TiMoSe<sub>3</sub>Te [P3m1]
functional: PBE
density of states within about 0.2 eV of the Fermi level: 0.308 states/eV per atom

PdPb<sub>2</sub> [I4/mcm], -1% biaxial strain in the (001) plane
functional: optB86b-vdW
volume: 23.2 Å³ per atom
observed: unstrained PdPb2 (I4/mcm): volume = 22.95 Å³/atom (diffraction)

Al3AsSb2 [P3m1]
functional: LDA
remark: doubtful: it includes the strain energy of another functional's geometry
formation energy: -0.24 eV per atom

SnCdSe<sub>2</sub> [P4/mmm], +2.4% uniaxial strain along [001], other dimensions held
functional: PET-OMAD-S (machine-learned potential)
energy relative to the unstrained cell: 4.621 meV/atom
uniaxial stress, positive in tension: 2.416 GPa

PtNiGeSi [P2<sub>1</sub>/m]
functional: PBE
lattice constant a: 5.375 Å
lattice constant b: 3.575 Å
lattice constant c: 6.093 Å
density: 10.05 g/cm³
mean distance to the nearest neighbour: 2.387 Å
β of the conventional cell: 90.03 °

TaMn [Cmmm]
functional: LDA
density of states at the Fermi level: 1.130 states/eV per atom
mean Fermi velocity: 3.554 10⁵ m/s
spin polarisation near the Fermi level: 26.72 %
largest spin moment on one atom: 0.374 μB

TiSi<sub>2</sub>O<sub>6</sub> [C2]
functional: rev-vdW-DF2
volume: 14.0 Å³ per atom

ordered Sn<sub>0.375</sub>Si<sub>0.125</sub>Ge<sub>0.5</sub> [P3m1], -1.5% biaxial strain in the (11-20) plane
functional: PBE+SOC
remark: doubtful
energy relative to the unstrained cell: 2.348 meV/atom

FeNiB<sub>2</sub> [Amm2], -1.5% biaxial strain in the (001) plane
functional: PBEsol
lattice constant a: 2.946 Å
lattice constant b: 2.812 Å
lattice constant c: 7.360 Å
density: 7.417 g/cm³
mean distance to the nearest neighbour: 1.954 Å
shortest distance from Fe to its first shell of neighbours: 2.099 Å

B1 MgO, +2% biaxial strain in the (001) plane
functional: HSE06@PBE
computed smallest direct gap: 6.187 eV
observed: unstrained MgO (Fm-3m): band gap = 7.6 eV

Li3CuB4C4 [P2/m], ε_[001] = +1.5%, uniaxial
functional: PBEsol
energy relative to the unstrained cell: -0.010 meV/atom
uniaxial stress, positive in tension: 0.382 GPa

BiAsSTe<sub>2</sub>, 2D slab, on the lattice of BiSbSTe2
functional: PBEsol+D3(BJ)
remark: doubtful
electron affinity: 4.61 eV

CuGaS2 [P3m1], +1% biaxial strain in the (0001) plane
functional: PET-OMat-S (machine-learned potential)
energy relative to the unstrained cell: 1.795 meV/atom
mean in-plane stress, positive in tension: 1.472 GPa

Y<sub>2</sub>Mn<sub>2</sub>S<sub>7</sub> [Fd-3m], spins alternating (001) planes
functional: PBEsol
volume: 19.2 Å³ per atom

EuGe2-type CaSi<sub>2</sub> [P-3m1]
functional: MACE-MPA-0 (machine-learned potential)
lowest optical phonon at the zone centre (negative if imaginary): 175.1 cm⁻¹

ordered MgSe<sub>0.75</sub>Te<sub>0.25</sub> [P3m1]
functional: SevenNet-0+D3(BJ) (machine-learned potential)
elastic constant C44: 14.93 GPa

SnCSi<sub>6</sub> [R3m], +1% biaxial strain in the (0001) plane
functional: PBE
volume: 19.4 Å³ per atom

LiFePO4 [Pnma], -3% biaxial strain in the (001) plane
functional: PBEsol
remark: not the ground state
net magnetic moment: 0.57 μB per atom
observed: unstrained LiFePO4 (orthorhombic olivine, Pnma): saturation moment per atom = 0.6286 μB (single crystal, in a saturating field, 5 K, pulsed-field magnetization)

double perovskite Cs<sub>2</sub>AgInBr<sub>6</sub> [Fm-3m]
functional: optB88-vdW
lowest optical phonon at the zone centre (negative if imaginary): 12.09 cm⁻¹

MnCu2Hf2F14 [P1]
functional: PBE+U
net magnetic moment: 0.36 μB per atom

GeSi<sub>2</sub> [P3m1], -1.6% biaxial strain in the (11-20) plane
functional: HSE06
computed band gap: 0.83 eV

ordered Hf<sub>0.75</sub>Ti<sub>0.25</sub>Te<sub>2</sub> [P2/m], +0.75% biaxial strain in the (001) plane
functional: PBE+D3(BJ)
volume: 27.9 Å³ per atom

ordered WSe<sub>0.5</sub>Te<sub>1.5</sub> [Imm2]
functional: rev-vdW-DF2
density: 9.424 g/cm³
mean distance to the nearest neighbour: 2.674 Å
lattice constant a: 3.475 Å
lattice constant b: 28.01 Å
lattice constant c: 6.007 Å
mean distance from the W site to its 6 nearest neighbours: 2.690 Å

cubic Rb<sub>2</sub>MnF<sub>6</sub>
functional: HSEsol
computed band gap: 5.57 eV

In3Li5O4 [Pm]
functional: PBEsol
hole mass (harmonic mean over directions): 0.677 m_e

chloromagnesite (MgCl<sub>2</sub>)
functional: PBEsol+D3(BJ)
volume: 20.9 Å³ per atom
observed: volume = 21.88 Å³/atom (diffraction)

wurtzite ZnO [P6<sub>3</sub>mc]
functional: PW91
mean electron effective mass: 0.16 electron masses
observed: electron mass = 0.28 m_e (hexagonal (C6v), single crystal)

Ge5Si3 [Cm]
functional: GFN1-xTB (tight binding)
volume: 23.4 Å³ per atom

ReSTe [F-43m]
functional: r2SCAN
shear modulus (Hill average): 48.08 GPa
Young's modulus (Hill average): 120.3 GPa
elastic constant C11: 134.8 GPa
elastic constant C12: 53.17 GPa
elastic constant C44: 53.64 GPa

LaNiBN [P4/nmm], +2.4% biaxial strain in the (110) plane
functional: PBEsol
density of states within about 0.2 eV of the Fermi level: 0.451 states/eV per atom
energy relative to the unstrained cell: 13.09 meV/atom
mean in-plane stress, positive in tension: 6.758 GPa

CsCl-type SiRu, +0.8% biaxial strain in the (001) plane
functional: PBEsol
remark: without LO-TO splitting
highest zone-center phonon frequency: 229 cm⁻¹

ordered GaP<sub>0.5</sub>Sb<sub>0.5</sub> [F-43m]
functional: LDA
remark: doubtful: it includes the strain energy of another functional's geometry
formation energy: -0.19 eV per atom